AsGa₅P₄ [#160] by GFN1-xTB (tight binding) => bulk modulus 66 GPa
Al₄PtZn [#97] by PET-OMAD-S (machine-learned potential) => minimum optical phonon frequency ω_min at the Γ point (imaginary modes negative) 89.47 1/cm
Se₃TeTiW [#156] by PBE+D3(BJ) => ρ 7.711 g/cm3, nearest-neighbor distance averaged over all atoms 2.579 Å, cell length a 3.417 Å, c lattice constant 12.70 Å, mean distance d_avg of the 6 nearest atoms from the Ti site 2.552 Å
FeNa₂O₄V [#12] by DFT (PBE) (remark: doubtful) => D(E) averaged from about 0.2 eV below to about 0.2 eV above EF 0.601 states/eV per atom
La₅O₉Y [#156], (0001) biaxial strain, ε = +1.2% by PW91 => computed lowest direct bandgap 3.854 eV
MnO [#166], uniaxial strain ε = -1% along [11-20] by SCAN => effective mass of electrons 0.33 m₀
cubic BaO₃Sn [#221], (111) biaxial strain, ε = +2% by DFT (PBEsol) => total energy per atom referenced to zero strain 10.29 meV atom⁻¹, half-trace of the in-plane stress tensor (compression negative) 5.870 GPa
Cr₂NiZn [#123] by DFT (r2SCAN) (remark: not the ground state) => magnetization M 1.82 Bohr magnetons per atom
Mn₃O₄ [#43] by PBE+U => largest on-site spin moment 4.522 Bohr magnetons; vs measured: Mn3O4 (I41/amd): ordered moment = 4.2 μB (give or take 0.1, for Mn²⁺ on the tetrahedral site, the largest, at 10 K, by neutron diffraction, on a powder of the natural mineral)
AlN₆Sc₅ [#164] by MACE-MPA-0 (machine-learned potential) => average volume per atom 11.0 Å3/atom
Mo₃TaW₃ [#8], (001) biaxial strain, ε = -0.5% by DFT (PBE) => cell length a 18.25 Å, unit-cell edge length b 4.478 Å, c lattice constant 2.777 Å, ρ 15.00 g/cm3, nearest-neighbor distance averaged over all atoms 2.727 Å, shortest Mo–X distance (X in the first shell) 2.713 Å
BaF₆GaNa [#149] by r²SCAN+D3(BJ) (remark: doubtful: it includes the strain energy of another functional's geometry) => ΔEf -3.38 eV per atom
Al₃N₄Y [#215], pressure: 4 GPa by HSE06@PBE => computed lowest direct bandgap 4.567 eV
TlGaPAs [P2221] by PBEsol+D3 (remark: doubtful: it includes the strain energy of another functional's geometry) => energy per atom referenced to the Pmm2 atomic arrangement 0.082 meV atom⁻¹
PbSnSeTe [R3m], -3.6% biaxial strain in the (0001) plane by DFT (PBEsol) => minimum optical phonon frequency ω_min at the Γ point (imaginary modes negative) 40.74 1/cm
AlInSc₂Se₆ [#146] by DFT-LDA => effective mass of electrons 0.53 m₀